Simulation summary

Crystal & Symmetry & System & observed & Theory & Remark & Result \\
\hline
PbSiCSn & Cm, No. 8 & at p = 0.5 GPa & - & DFT (PBEsol) & doubtful: the cells may differ in a second way, such as a distortion that only some of them made, so their differences needn't come from the stated change & cell volume per atom 20.2 Å³ per atom \\
Ca3Ni4Bi8 & Pbam & - & - & DFT (PBE) & - & heat of formation -0.30 eV per atom \\
hcp Pd & P63/mmc & +2% biaxial strain in the (10-10) plane & unstrained Pd (Fm-3m): volume = 14.71 Å³/atom (diffraction) & DFT (PBEsol) & - & cell volume per atom 14.9 Å³ per atom \\
wurtzite GaN & P63mc & +1% biaxial strain in the (0001) plane & unstrained GaN (wurtzite, P63mc): hole mass = 0.8 m_e (approximate) & DFT (PBE) & - & harmonic average of the effective mass of holes over crystal directions 0.369 m0; total energy per atom referenced to zero strain 2.764 meV atom⁻¹; mean in-plane normal stress in the tension-positive convention 3.834 GPa \\
Ag$_{2}$CuGa & P4/mmm, No. 123 & at p = 16 GPa & - & AM05 & - & cell volume per atom 13.6 Å³ per atom \\
Ag$_{2}$PbGeTe$_{4}$ & Ama2, No. 40 & - & - & AM05 & doubtful & harmonic average of the effective mass of holes over crystal directions 0.191 m0 \\
CsCl-type rubidium bromide & - & +1.5% [110] uniaxial strain & - & DFT (PBE) & doubtful & harmonic average of the effective mass of holes over crystal directions 1.300 m0 \\
TiPd6Ge3Si3 & P-6m2 & - & - & DFT (PBEsol) & - & heat of formation -0.38 eV per atom \\
HfSiC2 & R3m & - & - & TPSS & - & calculated E$_{g}$ 1.22 eV \\
L12 MgAg$_{3}$ & - & - & - & EAM (force field) & - & longitudinal sound speed in the polycrystalline material 3.764 km s⁻¹; shear sound speed (polycrystalline) 1.629 km s⁻¹; elastic Debye temperature θ$_{D}$ 208.4 K \\
BaSrHfTiO$_{6}$ & Pmm2, No. 25 & -1.5% (001) biaxial strain & - & optB88-vdW & - & calculated E$_{g}$ 2.74 eV \\
NbZrCN & P4/mmm, No. 123 & - & - & DFT (PBEsol) & - & elastic Debye temperature θ$_{D}$ 722.2 K \\
Li2SiO3 & Cmc21 & - & - & GW (G₀W₀@PBE) & - & calculated minimum vertical band gap 8.531 eV \\
copper(II) chloride (CuCl$_{2}$) & R$\bar{3}$m, No. 166 & - & CuCl2 (C2/m): volume = 21.92 Å³/atom (diffraction) & PBE+D4 & - & cell volume per atom 19.7 Å³ per atom \\
GeSi5 & P3m1 & -2% uniaxial strain along [0001] & - & DFT-LDA & - & harmonic average of the effective mass of holes over crystal directions 0.211 m0 \\
Y$_{2}$In$_{2}$AlN$_{5}$ & Imm2, No. 44 & - & - & DFT (PBE) & doubtful & harmonic average of the effective mass of holes over crystal directions 0.559 m0 \\
Mg$_{2}$SnSiAs$_{4}$ & I$\bar{4}$, No. 82 & -3% (110) biaxial strain & - & DFT-LDA & - & cell volume per atom 24.1 Å³ per atom \\
ZnSn$_{3}$O$_{4}$ & P4mm, No. 99 & - & - & PBE+D3(BJ) & - & calculated minimum vertical band gap 1.309 eV \\
Pb$_{6}$S$_{5}$Se & P$\bar{3}$m1, No. 164 & - & - & DFT (PBEsol) & - & heat of formation -0.55 eV per atom \\
Mo$_{4}$S$_{4}$Se$_{3}$Te & Pm, No. 6 & - & - & r2SCAN+rVV10 & - & theoretical density 6.050 g/cm3; nearest-neighbor distance averaged over all atoms 2.458 Å; lattice constant a 5.632 Å; b-axis length 3.269 Å; cell length c 13.07 Å; cell angle beta (conventional cell) 90.70 deg \\
lanthanum aluminate (LaAlO$_{3}$) & I4/mcm, No. 140 & -3% [001] uniaxial strain & - & PET-MAD-S 1.6 (machine-learned potential) & - & total energy per atom referenced to zero strain 8.551 meV atom⁻¹; σ$_{uniaxial}$ (tensile > 0) -8.859 GPa \\
Ba2HfTiTe6 & P-3m1 & at 3 GPa & - & DFT (PBEsol) & - & calculated E$_{g}$ 0.00 eV \\
rutile titanium dioxide & - & (001) in-plane biaxial strain of +1%, no out-of-plane cell relaxation & unstrained TiO2 (rutile, P42/mnm): smallest direct gap = 3.2 eV & HSE06 hybrid DFT & - & calculated minimum vertical band gap 3.298 eV \\
rock-salt calcium selenide & - & - & density = 3.82 g/cm³, a = 5.932 Å (B1) & DFT (PBEsol) & - & theoretical density 3.894 g/cm3; nearest-neighbor distance averaged over all atoms 2.939 Å; lattice constant a 5.878 Å; Ca-site bond length averaged over the 6 nearest neighbours 2.939 Å \\
B2 MgAg & - & -1.5% [110] uniaxial strain & - & DFT (PBE) & - & electronic DOS in a window of about ±0.2 eV centered on the Fermi energy 0.285 states/eV per atom; mean Fermi velocity ⟨v$_{F}$⟩ 12.65 10⁵ m/s; total energy per atom referenced to zero strain 1.195 meV atom⁻¹; σ$_{uniaxial}$ (tensile > 0) -1.319 GPa \\
Pb3ZrTi2O9 & Pmm2 & - & - & DFT (PBEsol) & doubtful & harmonic average of the effective mass of holes over crystal directions 0.502 m0 \\
W3GeSi5 & Cm & -3% biaxial strain in the (010) plane, other dimensions held & - & DFT (PBEsol) & doubtful & electronic DOS in a window of about ±0.2 eV centered on the Fermi energy 0.083 states/eV per atom \\
Pb$_{5}$CdTe$_{6}$ & C2/m, No. 12 & - & - & GFN1-xTB (tight binding) & - & VRH shear modulus G 34.67 GPa; Young's modulus (Voigt–Reuss–Hill average) 90.28 GPa; isotropic Poisson ratio (VRH) 0.302; longitudinal sound speed in the polycrystalline material 3.724 km s⁻¹; shear sound speed (polycrystalline) 1.984 km s⁻¹; elastic Debye temperature θ$_{D}$ 212.2 K \\
Na2PtVO4 & C2/m & - & - & DFT (PBE) & - & theoretical density 5.354 g/cm3; nearest-neighbor distance averaged over all atoms 1.948 Å; lattice constant a 12.91 Å; b-axis length 3.037 Å; cell length c 6.281 Å; cell angle beta (conventional cell) 116.3 deg \\
Ta$_{2}$NbVO$_{10}$ & Pm, No. 6 & +1% [100] uniaxial strain & - & MACE-MPA-0 (machine-learned potential) & - & cell volume per atom 14.0 Å³ per atom \\
ZnAl$_{2}$P$_{2}$I$_{2}$ & C2, No. 5 & -1% (001) biaxial strain & - & HSE06@PBE & - & calculated minimum vertical band gap 2.393 eV \\
CoB & Pnma & +1.6% biaxial strain in the (001) plane & unstrained CoB (Pnma): volume = 7.86 Å³/atom (diffraction) & PET-MAD-S 1.6 (machine-learned potential) & - & cell volume per atom 7.7 Å³ per atom \\